Calculated properties

HSE06 hybrid DFT gives LiAgAu2Ti2O6 in C2/m a theoretical least direct gap of 2.10 eV and a theoretical band gap with spin-orbit coupling of 1.94 eV. HSE06 hybrid DFT predicts that trigonal MgCu2I4 in P-3m1, #164 has a theoretical least direct gap of 3.26 eV and a theoretical band gap with spin-orbit coupling of 2.79 eV. HSE06 hybrid DFT predicts that B20 RuGe in P213 has a theoretical least direct gap of 0.70 eV. In the lab, it shows a band gap of 0.15 eV (B20 cubic, ceramic, electrical resistivity). HSE06 hybrid DFT predicts that rhombohedral Na2CsP11 in R32, #155 has a theoretical least direct gap of 2.83 eV and a theoretical band gap with spin-orbit coupling of 2.64 eV. HSE06 hybrid DFT predicts that tetragonal SnGe7 in I-42m, #121 has a theoretical least direct gap of 0.32 eV and a density of 5.35 g/cm³. When SnGe7 (alloy, Fd-3m) is measured, the band gap is 0.49 eV (film, 4 K, photoluminescence peak). HSE06 hybrid DFT gives chalcopyrite InCuTe2 a theoretical least direct gap of 1.02 eV. Experimentally, it has a band gap of 0.95 eV (chalcopyrite, 298 K). r2SCANh predicts that Ta2VO6 in P42/mnm has a theoretical least direct gap of 1.33 eV, a density of 8.16 g/cm³ and an energy above competing phases of -54 meV/atom. HSE06 hybrid DFT predicts that RuTeS in P213 has a theoretical least direct gap of 1.68 eV. HSE06 hybrid DFT gives rh-In2O3 a theoretical least direct gap of 2.74 eV. Measurements on In2O3 (cubic, Ia-3) find a band gap of 2.8 eV. HSE06 hybrid DFT predicts that triclinic Zr3Ca2O8 in P-1, #2 has a theoretical least direct gap of 5.18 eV and a density of 4.56 g/cm³. HSE06 hybrid DFT gives Sr4Sb2O in I4mm a theoretical least direct gap of 1.71 eV. HSE06 hybrid DFT gives orthorhombic CdYCsSe3 in Cmcm, #63 a theoretical least direct gap of 3.14 eV and a theoretical band gap with spin-orbit coupling of 3.02 eV. As measured, CdYCsSe3 (Cmcm) has an optical gap of 2.54 eV (for light along the 11.1 Å axis, at an unstated temperature, by optical absorption, on a single crystal). HSE06 hybrid DFT gives monoclinic Hf3Ba2O8 in C2/m, #12 a theoretical least direct gap of 5.77 eV. HSE06 hybrid DFT gives hexagonal Sr10O26P6 in P-6, #174 a theoretical least direct gap of 4.22 eV. r2SCAN meta-GGA gives LiMgScNb6O11 in P21/m a theoretical least direct gap of 0.52 eV. HSE06 hybrid DFT predicts that monoclinic LuSiBO5 in P21/c, #14 has a theoretical least direct gap of 7.44 eV.